Calculated properties

MoFeIr2 (space group P4/mmm), +2.4% uniaxial strain along [001] by optB86b-vdW => computed energy band gap 0.0 eV
InScSe2 (space group C2/m) by PBEsol (remark: doubtful: it relaxed to a cell whose proportions differ from the given one's by over 8%) => computed energy band gap 0.0 eV
CsCdCoH6 (space group P312, no. 149), under 12 GPa pressure by PBEsol => computed energy band gap 1.8 eV
MgZn6Te7 (space group R3m, no. 160) by B1WC => computed energy band gap 2.1 eV
RuCu4Ni (space group Amm2, no. 38) by r2SCAN => computed energy band gap 0.0 eV
Sc4AsTe4 (space group I4/m, no. 87) by WC => computed energy band gap 0.0 eV
WPt5 (space group P4/mmm, no. 123) by PBEsol+SOC => computed energy band gap 0.0 eV
HfTiVTe6 (space group P3m1, no. 156) by r²SCAN+rVV10 => computed energy band gap 0.0 eV
PbZrO3 (lead zirconate) (space group P2_1/m, no. 11) by GLLB-SC => computed energy band gap 4.9 eV
Si2S3Se (space group P1, no. 1), Cm ordering by r²SCAN+D3(BJ) => computed energy band gap 2.8 eV
Fe7Al (space group I4/mmm, no. 139), +2.4% biaxial strain parallel to (001) by HSE06 => computed energy band gap 0.0 eV
Nb3Mo5 (space group P4/mmm, no. 123) by HSE12s => computed energy band gap 0.0 eV
HgZnSSe (space group R3m, no. 160) by HSE06@PBE => computed energy band gap 1.2 eV
VS2 (vanadium disulfide) (space group P6_3/mmc, no. 194), constrained to the NbS2 lattice by LDA => computed energy band gap 0.0 eV
Cd2ZnSSe2 (space group Cmc2_1, no. 36) by r2SCAN => computed energy band gap 1.5 eV
Zn3SSeTe (space group Imm2, no. 44), -3% axial strain in the [010] direction by HSE06@PBE => computed energy band gap 1.8 eV
Sc2S3 (scandium(III) sulfide) (space group Fddd, no. 70), under 1 GPa pressure by HSE06 => computed energy band gap 1.9 eV [observed: Sc2S3 (Fddd) at ambient pressure: band gap = 2.53 eV (powder, diffuse reflection spectroscopy)]
MgCd3SeTe3 (space group P3m1, no. 156), -3.6% biaxial strain parallel to (0001) by HSEsol => computed energy band gap 1.2 eV
CrFe2S4 (space group P-1, no. 2) by PBEsol (remark: doubtful) => computed energy band gap 0.0 eV
La4Pd3Rh (space group P-1, no. 2), ordered, space group P1, 50% unlike pairs by r2SCAN => computed energy band gap 0.0 eV
1T-palladium ditelluride, +2.25% [0001]/[1-100] shear strain by HSE06 => computed energy band gap 0.0 eV [observed: unstrained PdTe2 (C6, P-3m1): band gap = 0 eV (a metal, no gap)]
Cs4CdZnSi2 (space group C2/m, no. 12) by revM06 => computed energy band gap 2.0 eV
MnFe2Co4Pt2 (space group P3m1, no. 156), +2% equibiaxial strain in (0001), other strain components zero by r2SCAN => computed energy band gap 0.0 eV
C10H8Br2Cl2N2Pd (space group P-1, no. 2), under 2 GPa pressure by HSE06+D3(BJ) => computed energy band gap 3.8 eV